Benchmark for Fischer's salt (K3Co(NO2)6)

### Density
| source | value | notes |
|---|---|---|
| lab | 2.64 g/cm³ | - |
| r2SCAN+U | 2.64 g/cm³ | calculated |

### Volume
| source | value | notes |
|---|---|---|
| lab | 13.01 Å³/atom | diffraction |
| r2SCAN+U | 12.95 Å³/atom | calculated |

### Lattice constant a
| source | value | notes |
|---|---|---|
| lab | 10.48 Å | - |
| lab | 10.47 Å | J2_1 or related cubic structure |
| lab | 10.45 Å | J2_1 or related |
| lab | 10.4 Å | K3Co(NO2)6 type |
| DFT-r2SCAN | 10.43 Å | calculated |